Calculated properties

We ran linear response in PBEsol on the Sc-Nb-Ru compound ScNbRu2 [Fm-3m, No. 225] and found that its electron-phonon coupling λ is 0.07.

We ran PBEsol on the Pt-Ag-Hg compound Pt4Ag4Hg [I4/mmm, No. 139] and found that its logarithmic mean energy of the phonons that couple is 11.6 meV and its product of λ and the phonons' mean square energy is 23 meV².

We ran r²SCAN on Na2TaSbO6 [P2_1/c, No. 14] and found that its static dielectric constant is 44.0.

When NaNO3 (sodium nitrate) [Cc, No. 9] is calculated with PBEsol (remark: without LO-TO splitting), the highest zone-center phonon is 1385 cm-1. In experiments on NaNO3 (R-3c), the highest zone-centre phonon is 1384 cm⁻¹ (powder, film, micro-Raman).

We ran r2SCAN+rVV10 on the rubidium sodium sulfide RbNaS [P4/nmm, No. 129] and found that its change of the mean refractive index with pressure is 5.34 10⁻³ per GPa, its largest stress-optic coefficient is 9 per TPa, its largest acousto-optic figure of merit for longitudinal sound is 2.10 10⁻¹⁵ s³/kg and its largest Brillouin figure n⁷p²/ρv is 65.9 10⁻⁹ m² s/kg.

When the titanium tantalum zinc germanide Ti2Ta4ZnGe [P4/mmm, No. 123] is calculated with r²SCAN, the formation energy is -0.20 eV/atom.

We ran r²SCAN on the Ca-Mg-Sn compound CaMg2Sn2 [I4/mmm, No. 139] and found that its volume is 25.5 Å³/atom.

When the Li-Pt-Bi compound Li5Pt4Bi4 [P-43m, No. 215] is calculated with r2SCAN+rVV10, the width of the hyperbolic range of photon energy is 0.00 eV, the chroma C* is 37, the lightness L* is 81, the redness a* is 5, the yellowness b* is 36 and the least plasma energy over polarisations is 6.04 eV.

We ran HSE06 on KBaSCl [R3m, No. 160] and found that its theoretical band gap is 3.33 eV.

When Pb2BiF4 [R3m] is calculated with r2SCAN+rVV10, the formation energy is -2.17 eV/atom.

When KBaP [F-43m] is calculated with r2SCAN+rVV10, the magnetic moment is 0.00 μB/atom.

We ran DD-RSH-CAM with spin-orbit coupling on KAlTe2 [I4/mcm] and found that its theoretical band gap is 2.69 eV.

When D022 Pd3Tl is calculated with PBEsol, the logarithmic mean energy of the phonons that couple is 12.3 meV and the product of λ and the phonons' mean square energy is 25 meV².

When Sn3O4 (tritin tetroxide) [P2_1/c, No. 14] is calculated with r²SCAN, the theoretical Kane energy of the transition across the least direct gap is 0.00 eV.

We ran phonons alone in PBEsol, at 300 K on rammelsbergite (NiAs2) [Pnnm] and found that its mean free path of electrons at 300 K is 10.3 nm.

When ScTeCl [Cmcm] is calculated with r2SCAN+rVV10, the static dielectric constant is 16.5.

We ran HSE06 on NaZnSiO3(OH) [P2_12_12_1, No. 19] and found that its theoretical band gap is 5.38 eV.

We ran phonons alone in PBEsol, at 300 K on the sodium iridium antimonide Na3Ir4Sb4 [I-43m, No. 217] and found that its mean free path of electrons at 300 K is 5.8 nm.

We ran r²SCAN on the lithium tungsten oxide LiW3O9 [P4/mmm, No. 123] and found that its magnetic moment is 0.00 μB/atom.

We ran HSE06 on Rb2TiNF3 [Imm2, No. 44] and found that its theoretical band gap is 3.76 eV.

When GeF4 (germanium tetrafluoride) [I-43m, No. 217] is calculated with r²SCAN, the Fröhlich coupling α of the electrons is 2.99, the binding of the electrons' large polaron is 152.6 meV, the Fröhlich coupling α of the holes is 7.65, the mean energy of the longitudinal polar phonons is 49 meV, the electronic permittivity behind the polarons is 1.85 and the static permittivity behind the polarons is 3.0.

We ran DD-r2SCANH with spin-orbit coupling on wolframite indium tantalate [P2/c, No. 13] and found that its theoretical band gap is 6.21 eV.

We ran r²SCAN on the Rh-Be-Zn compound RhBe3Zn2 [R3m, No. 160] (treated as non-magnetic) and found that its density is 6.86 g/cm³, its cohesive energy is 3.57 eV/atom and its states at Fermi level is 0.273 per eV per atom.

We ran r²SCAN on YNiAsO [P4/nmm, No. 129] and found that its logarithmic mean energy of the phonons that couple in r2SCAN is 11.6 meV, its London penetration depth without defects in r2SCAN is 61 nm, its coherence length without defects in r2SCAN is 208 nm, its spread of the superconducting gap over the Fermi surface in r2SCAN is 31 % and its product of λ and the phonons' mean square energy in r2SCAN is 173 meV².

We ran evGW0 on KZnAs [P-6m2] and found that its theoretical band gap is 1.23 eV.

When the actinium silver hydride AcAgH3 [Pm-3m, No. 221] is calculated with r²SCAN, the magnetic moment is 0.14 μB/atom.

When vacancy-ordered double perovskite cesium tin(IV) iodide is calculated with r²SCAN, the magnetic moment is 0.00 μB/atom.

When KCu4S3 [P4/mmm] is calculated with r²SCAN, the formation energy is -0.52 eV/atom.

We ran r2SCAN+rVV10 on the tantalum antimonide TaSb [P6_3/mmc, No. 194] and found that its density is 12.16 g/cm³, its cohesive energy is 5.51 eV/atom and its states at Fermi level is 0.258 per eV per atom.

We ran HSE06 on CuBO2 [I-42d, No. 122] and found that its theoretical least direct gap is 3.09 eV, its density is 5.50 g/cm³ and its energy above competing phases is 217 meV/atom.

When AlOI (aluminum oxyiodide) [Pmmn, No. 59] is calculated with r2SCAN+rVV10, the formation energy is -2.00 eV/atom.

We ran HSE06 on the cesium titanium tungsten oxide Cs2TiW3O12 [R-3m, No. 166] and found that its electronic permittivity is 4.87, its lowest optical vibration at Γ is -187 cm⁻¹ and its highest vibration at Γ, with the longitudinal shift is 968 cm⁻¹.